Computed values

[LDA] VWSe2Te2 (space group P3m1), on the lattice of NbWSe2Te2: calculated band gap = 0.00 eV
[GW (G0W0@PBE)] LaLuO3 (space group P3m1, No. 156) (remark: doubtful): calculated band gap = 4.58 eV; vs observed: LaLuO3 (perovskite, Pnma): optical gap 5.6 eV
[PBEsol] Sb2SeTe2, sheet, +3% biaxial strain in its plane: calculated band gap = 0.52 eV
[WC] Ni3Cu2Al5 (space group P4/mmm, No. 123), -3% strain applied along the [110] axis: calculated band gap = 0.00 eV
[PBE] trigonal K3NaCr2O8: calculated band gap = 2.91 eV
[AM05] SnFCl (space group P4/nmm): calculated band gap = 2.34 eV
[PBEsol+D3] AgCu4Al5 (space group C2/m, No. 12), +3.6% strain applied along the [010] axis: calculated band gap = 0.00 eV
[PBEsol] Mo2WO9 (space group P-3m1, No. 164) (remark: doubtful: the gap is so narrow that the bands may be crossed or inverted): calculated band gap = 0.09 eV
[HSE06] BaZrO3 (space group P4mm), on the lattice of PbZrO3: calculated band gap = 4.67 eV; vs observed: unstrained BaZrO3 (Pm-3m): band gap 5.1 eV (powder, UV-vis diffuse reflectance)
[PBEsol] Hf2TaNi2Si3 (space group Cm), -0.8% biaxial strain in the (001) plane: calculated band gap = 0.00 eV
[HSE06] AcI3 (space group P63/m, No. 176): calculated band gap = 3.75 eV
[PBE] La3Ge2N3O4 (space group Immm, No. 71), lattice fixed to that of La3Ti2N3O4: calculated band gap = 0.00 eV
[LDA] SnS2 (space group Fd-3m, No. 227): calculated band gap = 0.87 eV; vs observed: SnS2 (P-3m1): band gap 2.34 eV (indirect absorption edge at 5-300 K)
[PBE] Al4As3Sb (space group R3m, No. 160): calculated band gap = 0.61 eV
[WC] θ-Al2O3 (space group C2/m), +3% biaxial strain in the (001) plane, other dimensions held: calculated band gap = 4.07 eV; vs observed: unstrained Al2O3 (θ, C2/m): band gap 7.4 eV
[PBEsol] LaAgTa2O7 (space group I-4m2, No. 119), uniaxial [110] strain of -3%, laterally clamped: calculated band gap = 1.14 eV
[HSE06] thiospinel MgCr2S4: calculated band gap = 2.37 eV
[r²SCAN+rVV10] BiSb3S6, 2D sheet: calculated band gap = 0.94 eV
[HSE06@PBE] Bi4SeTe5, 2D sheet, +2.4% in-plane uniaxial strain perpendicular to the shortest lattice vector: calculated band gap = 1.10 eV
[PBE] In2GaAl3N6 (space group P3m1, No. 156), at a pressure of 10 GPa: calculated band gap = 1.18 eV
[PBEsol] WC (space group P63mc, No. 186), +2% equibiaxial strain in (0001), other strain components zero: calculated band gap = 0.00 eV; vs observed: unstrained WC (P-6m2): band gap 0 eV (a metal, no gap)
[HSE06@PBE] KBiHf2O6 (space group Pmm2, No. 25), +3% strain applied along the [010] axis: calculated band gap = 4.74 eV
[r²SCANh] Si5Ge3 (space group P-43m), -2.25% uniaxial strain along [110]: calculated band gap = 0.89 eV
[HSE06@PBE] MoSSe (space group P-3m1, No. 164): calculated band gap = 1.03 eV; vs observed: MoSSe (P3m1): band gap 1.96 eV (film, 1 layer, 13 K, scanning tunnelling spectroscopy)